First-principles data

tetragonal AsSbSnZn (P-4), superlattice, 2/2 stacking; r²SCAN; average volume per atom: 28.4 Å^3/atom
trigonal Al2As2GaN2Sb (P3m1), superlattice, 2/2 stacking; PBE; average volume per atom: 19.5 Å^3/atom
wolframite-type O4ScTa; LDA; average volume per atom: 11.2 Å^3/atom
orthorhombic CdHgSSe (P2221), superlattice, 1/1 stacking; PBE; average volume per atom: 28.4 Å^3/atom
monoclinic Cd3S2SeTeZn (Pm), superlattice, 1/1 stacking; WC; average volume per atom: 26.8 Å^3/atom
trigonal Hg2PbS2Te2Zn (P3m1), superlattice, 2/2 stacking; PBE; average volume per atom: 31.7 Å^3/atom
monoclinic Pb2S2SeSn2Te (Pm), superlattice, 3/3 stacking; optB88-vdW; average volume per atom: 30.1 Å^3/atom
monoclinic GeSi3TaW (Cm); PET-MAD-S 1.6 (machine-learned potential); average volume per atom: 14.3 Å^3/atom
orthorhombic Al2AsSb (Pmm2), superlattice, 3/3 stacking; PET-MAD-S 1.6 (machine-learned potential); average volume per atom: 26.1 Å^3/atom
BaSrZrTiO6 (Pmm2), 2 + 2 superlattice; r²SCAN; average volume per atom: 13.6 Å^3/atom
K2PtSeS (Pmmn), 2 + 2 superlattice; LDA; average volume per atom: 23.9 Å^3/atom
monoclinic AsGa2P (Cm); GFN1-xTB (tight binding); average volume per atom: 23.2 Å^3/atom
rhombohedral O3W (R-3c); PBEsol; average volume per atom: 13.4 Å^3/atom [measured: O3W (P21/c): volume = 13.22 Å³/atom (diffraction)]
trigonal Au2GeLu2Sn (P3m1), superlattice, 2/2 stacking; optB88-vdW; average volume per atom: 21.9 Å^3/atom
monoclinic Ge2Si2TiV (P2), superlattice, 2/2 stacking; r²SCAN; average volume per atom: 14.2 Å^3/atom
orthorhombic AuSb4 (Ccce); PET-OMAD-S (machine-learned potential); average volume per atom: 26.0 Å^3/atom